Computed values

1. Na2PdS2 [Cmc21]: HSE06 calculated band gap 2.03 eV
2. MnP-type nickel germanide, treated as non-magnetic: r2SCAN volume 13.3 Å³/atom; vs experimental value: NiGe (Pnma): volume = 13.40 Å³/atom (diffraction)
3. Zn3SiAs2Te2 [P-4m2]: r2SCAN+rVV10 shear modulus 33 GPa, Young's modulus 85 GPa
4. Gd-Sc-Cu compound GdScCu4 [Pmma]: PBE bulk modulus 71 GPa
5. Zr2Tl3C [P63/mmc]: r2SCAN energy of formation -0.39 eV/atom
6. Ti2TaN3 [Immm]: r2SCAN net moment 0.00 μB/atom
7. HfTaSi (hafnium tantalum silicide) [Pnma]: r2SCAN density 12.25 g/cm³, energy above competing phases -45 meV/atom, cohesive energy 7.07 eV/atom, states at Fermi level 0.47 per eV per atom
8. Ga2(BO3)F3 [R32]: r2SCAN0 energy of formation -2.68 eV/atom
9. α-BaCu2S2: PBE volume 19.6 Å³/atom; vs experimental value: volume = 19.67 Å³/atom (diffraction)
10. LiZn2AlTe4 (lithium zinc aluminum telluride) [I-4]: r2SCAN+rVV10 volume 28.6 Å³/atom
11. A-site-ordered BaNdMn2O6: PBE shear modulus 96 GPa, Young's modulus 242 GPa
12. IrPtB2 (iridium platinum boride) [P-6m2]: r2SCAN energy of formation -0.11 eV/atom